According to HSE06 hybrid DFT, a sheet of In₂SeS (#164) (2-layer-thick film) has a theoretical bandgap of 2.00 eV.
According to GGA-PBEsol, the (110) face of chalcopyrite CuGaSe₂ (d_slab = 5.9 Å) has a theoretical bandgap of 0.57 eV. When bulk CuGaSe2 (chalcopyrite, I-42d) is measured, the band gap is 1.68 eV.
According to DFT-LDA, a sheet of Sb₂SeTe₂ (#160) (1 monolayer) has a theoretical bandgap of 0.80 eV. Measurements on bulk Sb2SeTe2 (alloy, R-3m) find a band gap of 0.38 eV (4.2 K, infrared transmission).
According to HSE03, AlInB₁₀As₁₂ (#8) has a theoretical bandgap of 0.66 eV.
According to GGA-PBEsol, the (110) face of copper selenide CuSe (#216) (d_slab = 7.6 Å) has a theoretical bandgap of 0.00 eV.
According to r²SCAN+D4, a sheet of BiSb₅Te₉ (#8) (1 monolayer) has a theoretical bandgap of 0.93 eV.
At the PBE+D3(BJ) level, a sheet of molybdenum rhenium sulfide Mo₃ReS₈ (#8) (2-layer-thick film) shows a theoretical bandgap of 0.00 eV.
According to PBEsol+D3(BJ), the (11-20) face of ZnSiN₂ (#156) (d_slab = 9.1 Å) has a theoretical bandgap of 1.08 eV.
According to HSE06 hybrid DFT, AlIn3Sb3N (R3m) has a theoretical bandgap of 0.00 eV.
At the PBE+D3(BJ) level, the (100) face of gallium aluminum arsenide Ga₂AlAs₃ (#44) (d_slab = 8.1 Å) shows a theoretical bandgap of 1.10 eV.
At the RPBE level, the tantalum vanadium oxide TaVO₅ (#31) shows a theoretical bandgap of 1.71 eV.
At the HSE06@PBE level, Cs₂SiF₆ (#225) shows a theoretical bandgap of 9.38 eV.
According to HSE06 hybrid DFT, Mn₂P₂As₃Cl₃ (#157) has a theoretical bandgap of 0.00 eV.
At the HSE06@PBE level, In₄Se₃S (#8) shows a theoretical bandgap of 1.14 eV.
According to GGA-PBEsol, intermetallic Th₂Ag (#140) has a theoretical bandgap of 0.00 eV. Measurements on it find a band gap of 0 eV (a metal, no gap).
At the HSE06@PBE level, the tin magnesium oxide SnMgO₂ (#11) shows a theoretical bandgap of 2.60 eV.
At the HSE06 hybrid DFT level, SiGe (#62) (remark: doubtful: the step to a band edge, which was taken from another method's bands, may not hold here) shows a theoretical bandgap of 0.91 eV. Experimentally, Si0.5Ge0.5 (alloy, amorphous) has an optical gap of 1.43 eV (film, hydrogenated a-Si,Ge:H, about 50 at.% Ge, magnetron sputtered, Tauc plot).
According to HSE06@PBE, WSSe (#164) has a theoretical bandgap of 1.16 eV. In the lab, WSSe (P3m1) shows an optical gap of 1.89 eV (film, 1 layer, 4 K, reflectance contrast and photoluminescence).
According to GGA-PBE, intermetallic Fe₃Co₄Ni (#38) has a theoretical bandgap of 0.00 eV.
At the HSEsol level, the (010) face of scandium aluminum nitride Sc₃AlN₄ (#12) (d_slab = 7.7 Å) shows a theoretical bandgap of 1.61 eV.
According to GGA-PBEsol, HfZr2WO8 (P-4m2) has a theoretical bandgap of 0.00 eV.
According to HSE06 hybrid DFT, ferroelectric LiTaO3 (R3c) has a theoretical bandgap of 5.18 eV. Experimentally, it has a band gap of 4.7 eV.
According to rev-vdW-DF2, Al₆P₅Sb (#25) has a theoretical bandgap of 0.52 eV.
At the PBE+U level, chalcopyrite AgAlSe₂ shows a theoretical bandgap of 1.17 eV. In experiments on it, the band gap is 2.55 eV (chalcopyrite).